Computed values

According to HSE06, α-UH₂O₄ (+1% (100) biaxial strain) has a computed band gap of 3.96 eV.

According to PBEsol+D3, triclinic C₈H₆N₂O₂Se₄ (P1̄, triclinic) (at p = 1.5 GPa) has a computed smallest direct gap of 0.481 eV.

At the LDA level, rhombohedral Mg₂MoInO₆ (R3, rhombohedral) (+2% (0001) biaxial strain) shows a largest spin moment on one atom of 0.686 μB.

According to PBEsol, tetragonal CaTaNO₂ (I4/mcm, tetragonal) has a hole mass (harmonic mean over directions) of 0.399 m_e.

According to PET-OMat-S (machine-learned potential), trigonal PdAg₃Au₃In₅ (P3m1, trigonal) has a volume of 22.6 Å³/atom.

At the optPBE-vdW level, tetragonal MoSn₄ (I4̄2m, tetragonal) shows a density of states within about 0.4 eV of the Fermi level of 0.589 states/eV per atom.

According to PBEsol, LaCuO3 (Ama2) has a hole mass (harmonic mean over directions) of 2.990 m_e.

At the PBEsol+U level, delafossite AgScO2 (R-3m) shows a volume of 13.5 Å³/atom.

According to rev-vdW-DF2, In2Br3I3 (P-6) (at 3 GPa) has a volume of 31.2 Å³/atom.

At the PBEsol level, hexagonal RbKNaAs (P6₃mc, hexagonal) shows an elastic Debye temperature of 190.7 K.

According to PET-OMAD-S (machine-learned potential), D024 TiPt3 (P63/mmc) has a volume of 14.8 Å³/atom. Experiment gives TiPt3 (P-3m1) a volume of 14.61 Å³/atom (diffraction).

According to Stillinger-Weber (force field), Cd3Hg2Zn3S8 (P3m1) (-1.5% uniaxial strain along [0001], other dimensions held) has an energy relative to the unstrained cell of 2.193 meV/atom and a uniaxial stress, positive in tension of -2.085 GPa.

According to mBEEF, trigonal LuScGa₂O₆ (P3̄, trigonal) has a mean electron mass of 0.41 m_e.

At the PET-OMat-S (machine-learned potential) level, hexagonal InTa₃Bi₅ (P6/mmm, hexagonal) shows a lowest optical phonon at the zone centre (negative if imaginary) of -101.3 cm⁻¹.

At the WC level, Ti5Pt3 (P-4m2) shows a density of states within about 0.2 eV of the Fermi level of 0.771 states/eV per atom.

At the HSE06 level, orthorhombic Sc₆ZrTi (Pmm2, orthorhombic) (remark: doubtful: it includes the strain energy of another functional's geometry) shows an energy of formation of 0.00 eV/atom.